Calculated properties

## LaNiNb2O7F (P4/mmm)
MACE-MPA-0 (machine-learned potential) results
C44: 10.37 GPa
Hill-averaged Poisson ratio: 0.375

## Ge3SnSe2Te2 (P4mm)
PET-OMat-S (machine-learned potential) results
atomic volume: 27.1 Å^3/atom

## KNiGaF6 (P312), parallel spins
r2SCAN meta-GGA results
theoretical E_g: 3.56 eV

## MgNbFe2 (Fm-3m)
DFT-LDA results
atomic volume: 12.9 Å^3/atom

## MnFe2PdNi2 (P4mm)
DFT-LDA results
net magnetization: 1.76 μ_B/atom

## C6Cl4S4 (P2_1/c), uniaxial [001] strain of +2.4%
vdW-DF-cx results
theoretical E_g: 1.02 eV

## K2ScTlI6 (R3)
PET-MAD-S 1.6+D3(BJ) (machine-learned potential) results
atomic volume: 43.2 Å^3/atom

## BaAsBS4 (C2/m)
HSE06 hybrid DFT results
⟨d_NN⟩ (As site, 3-fold coordination): 2.286 Å

## AuPbSeF (P4/nmm)
GGA-PBEsol results
harmonic average of the effective mass of holes over crystal directions: 0.349 m₀
G_VRH: 24.80 GPa
modulus of elasticity (Hill average): 66.91 GPa
C11: 116.8 GPa
C12: 66.71 GPa

## WTi2Mo2C5 (R3m), -2.4% biaxial strain in the (0001) plane
r2SCAN meta-GGA results
mean density of states in a window of roughly ±0.2 eV centred on E_F: 0.427 states/eV per atom
strain-induced change in total energy: 21.72 meV/atom
mean in-plane stress σ_∥ (positive = tensile): -14.40 GPa

## Pd2CuIn (P4/mmm)
SCAN results
remark: doubtful
mean carrier speed at the Fermi energy: 6.213 10⁵ m/s

## LuBi (Pm-3m)
r2SCAN meta-GGA results
crystallographic density D_x: 11.46 g cm⁻³
mean NN distance: 3.306 Å
lattice parameter a: 3.817 Å
⟨d_NN⟩ (Lu site, 8-fold coordination): 3.306 Å

## SrMgO4 (C2), (100) biaxial strain, ε_∥ = +1.5%, ε_⊥ = 0
GGA-PBEsol results
theoretical minimum direct energy gap: 3.290 eV

## Nb2MoAl (P4_2/mmc)
LAK results
mean density of states in a window of roughly ±0.4 eV centred on E_F: 0.678 states/eV per atom

## 3R-WS2 (R3m), +3% shear strain between [1-100] and [11-20]
GFN1-xTB (tight binding) results
remark: doubtful
m_e*: 0.88 m₀

## Li2PbGeS3Se (Cc)
r2SCAN meta-GGA results
energy difference ΔE with respect to the Cm arrangement having 50% dissimilar-atom pairs: 0.704 meV/atom

## TbPtAs (F-43m)
HSE06 hybrid DFT results
mean density of states in a window of roughly ±0.2 eV centred on E_F: 0.009 states/eV per atom
maximum site-projected spin moment: 5.934 μB

## C2H2N2S (Pnma), P = 8 GPa
HSE06+D3(BJ) results
theoretical minimum direct energy gap: 2.906 eV

## LaMnSbO6 (P312), under biaxial strain of -1% in the (0001) plane
GGA-PBEsol results
out-of-plane strain normal to (0001): 1.128 %

## C2F6Hg2O6S2 (P-1), P = 1.5 GPa
HSE06+D3(BJ) results
atomic volume: 13.8 Å^3/atom
observed: C2F6Hg2O6S2 (P-1) at ambient pressure: volume = 15.53 Å³/atom (diffraction)

## B27-titanium monoboride
BEEF-vdW results
atomic volume: 10.6 Å^3/atom
observed: volume = 10.67 Å³/atom (diffraction)

## Fe2Ni (Immm)
GGA-PBEsol results
lattice parameter a: 2.505 Å
b lattice parameter: 3.385 Å
lattice parameter c: 7.806 Å
crystallographic density D_x: 8.549 g cm⁻³
mean NN distance: 2.469 Å
shortest center-to-vertex distance in the Ni coordination polyhedron: 2.469 Å

## Nb2MoGe2Si4 (C2), P = 6 GPa
N12 results
atomic volume: 14.1 Å^3/atom

## CdHgOTe (P-4), +1.5% biaxial strain in the (001) plane, other dimensions held
HSE06 hybrid DFT results
theoretical E_g: 0.00 eV

## scandium aluminate (ScAlO3) (R-3)
GGA-PBEsol results
lattice parameter a: 5.109 Å
lattice parameter c: 12.89 Å
crystallographic density D_x: 4.102 g cm⁻³
mean NN distance: 1.928 Å
observed: ScAlO3 (perovskite, Pnma): density = 4.28 g/cm³

## V2Ir (Fd-3m)
PBEsol+DMFT results
largest persistent d-electron local moment in the paramagnet: 0.129 μB
max. instantaneous d moment: 1.817 μB
QP mass enhancement: 1.210

## SrPtH4 (Immm)
GGA-PBEsol results
atomic volume: 11.8 Å^3/atom

## CuScTe2 (I-42d)
HSE06 hybrid DFT results
theoretical E_g: 1.92 eV

## CaLaPd2Si4 (Amm2)
r²SCAN+rVV10 results
E_form: -0.78 eV/atom

## VMnIrNi (Pmmm)
GGA-PBEsol results
remark: doubtful; without LO-TO splitting
highest Γ-point phonon frequency: 267 cm⁻¹

## Hf2Mn (I4/mmm)
r2SCAN meta-GGA results
E_form: 0.07 eV/atom

## CeAg3Bi2 (P-3m1)
r2SCAN meta-GGA results
net magnetization: 0.17 μ_B/atom